tetragonal ZrVN2 (space group P4/mmm, #123) by MACE-MPA-0 (machine-learned potential) -> shear modulus (VRH average) 100.7 GPa, aggregate Young's modulus Y (VRH) 263.7 GPa, single-crystal elastic constant C11 364.8 GPa, single-crystal elastic constant C12 171.2 GPa, single-crystal elastic constant C13 144.4 GPa, single-crystal elastic constant C33 421.4 GPa
rock-salt GaN (space group Fm-3m) by DFT-PBE -> shear modulus (VRH average) 140.3 GPa, aggregate Young's modulus Y (VRH) 344.5 GPa, total energy per atom referenced to the wurtzite (B4) structure 479.3 meV atom⁻¹, Hill-averaged Poisson ratio 0.228, longitudinal sound speed in the polycrystalline material 7.465 km/s [observed: GaN (P63mc): shear modulus 118 GPa, Poisson's ratio 0.23 (biaxial strain, survey of literature data, x-ray lattice strain), longitudinal speed of sound 7.799 km/s (single crystal, average of measured single-crystal elastic constants); GaN (wurtzite, P63mc): Young's modulus 287 GPa]
hexagonal Ta6BSi2 (space group P-62m, #189) by SevenNet-l3i5 (machine-learned potential) -> shear modulus (VRH average) 90.96 GPa, aggregate Young's modulus Y (VRH) 238.9 GPa, single-crystal elastic constant C11 333.1 GPa, single-crystal elastic constant C12 170.2 GPa, single-crystal elastic constant C13 153.5 GPa, single-crystal elastic constant C33 301.7 GPa
orthorhombic Y2ScNb (space group Pmm2, #25) by PET-OMat-S (machine-learned potential) -> shear modulus (VRH average) 27.94 GPa, aggregate Young's modulus Y (VRH) 72.27 GPa, Hill-averaged Poisson ratio 0.294, longitudinal sound speed in the polycrystalline material 4.341 km/s, isotropic aggregate V_S 2.346 km/s, Debye characteristic temperature from elastic data 263.8 K
cubic KNaGeF6 (space group F-43m, #216) by PET-MAD-S 1.6+D3(BJ) (machine-learned potential) -> shear modulus (VRH average) 22.90 GPa, aggregate Young's modulus Y (VRH) 58.14 GPa, single-crystal elastic constant C11 88.87 GPa, single-crystal elastic constant C12 18.62 GPa, single-crystal elastic constant C44 17.08 GPa, Hill-averaged Poisson ratio 0.270
monoclinic Al3PAsSb (space group Cm, #8) by DFT-PBE -> shear modulus (VRH average) 37.54 GPa, aggregate Young's modulus Y (VRH) 94.33 GPa, Hill-averaged Poisson ratio 0.256, Vickers hardness predicted by an empirical model 5.669 GPa, longitudinal sound speed in the polycrystalline material 5.742 km/s
SnPdTe2S2 (space group P2/m) by PET-OMat-S (machine-learned potential) -> shear modulus (VRH average) 16.05 GPa, aggregate Young's modulus Y (VRH) 40.91 GPa, Hill-averaged Poisson ratio 0.274, longitudinal sound speed in the polycrystalline material 2.949 km/s, isotropic aggregate V_S 1.645 km/s, Debye characteristic temperature from elastic data 185.5 K
Ag (space group Fm-3m) by SevenNet-l3i5 (machine-learned potential) -> shear modulus (VRH average) 21.60 GPa, aggregate Young's modulus Y (VRH) 60.15 GPa, single-crystal elastic constant C11 111.1 GPa, single-crystal elastic constant C12 84.28 GPa, single-crystal elastic constant C44 29.73 GPa, Hill-averaged Poisson ratio 0.393 [observed: shear modulus 27 GPa (isotropic), Young's modulus 80 GPa (fcc, 293 K), C11 124 GPa (single crystal, 300 K), C12 89.4 GPa (single crystal), C44 44.8 GPa (single crystal, 293 K, ultrasonic), Poisson's ratio 0.367 (fcc)]
trigonal ordered AlP0.5As0.5 (space group P3m1, #156) by PET-OMat-S+D3(BJ) (machine-learned potential) -> shear modulus (VRH average) 42.14 GPa, aggregate Young's modulus Y (VRH) 107.6 GPa, single-crystal elastic constant C11 141.8 GPa, single-crystal elastic constant C12 58.39 GPa, single-crystal elastic constant C13 39.14 GPa, single-crystal elastic constant C33 164.3 GPa
L12 LaPd3 by CHGNet 0.3.0 (machine-learned potential) -> shear modulus (VRH average) 16.68 GPa, aggregate Young's modulus Y (VRH) 47.49 GPa, single-crystal elastic constant C11 122.3 GPa, single-crystal elastic constant C12 94.63 GPa, single-crystal elastic constant C44 18.91 GPa, Hill-averaged Poisson ratio 0.424
cubic barium stannate by CHGNet 0.3.0 (machine-learned potential) -> shear modulus (VRH average) 53.77 GPa, aggregate Young's modulus Y (VRH) 140.2 GPa, single-crystal elastic constant C11 209.4 GPa, single-crystal elastic constant C12 74.24 GPa, single-crystal elastic constant C44 46.13 GPa, Hill-averaged Poisson ratio 0.304 [observed: shear modulus 99.9 GPa (polycrystal, 95% dense, ultrasonic pulse-echo), Young's modulus 244 GPa (cubic, ceramic, 298 K, about 95% dense), Poisson's ratio 0.221 (polycrystal, 95% dense, ultrasonic pulse-echo)]
trigonal Cu2ZnSiO4 (space group P-3m1, #164) by SevenNet-l3i5 (machine-learned potential) -> shear modulus (VRH average) 34.90 GPa, aggregate Young's modulus Y (VRH) 97.23 GPa, single-crystal elastic constant C11 189.5 GPa, single-crystal elastic constant C12 105.5 GPa, single-crystal elastic constant C13 117.5 GPa, single-crystal elastic constant C33 367.4 GPa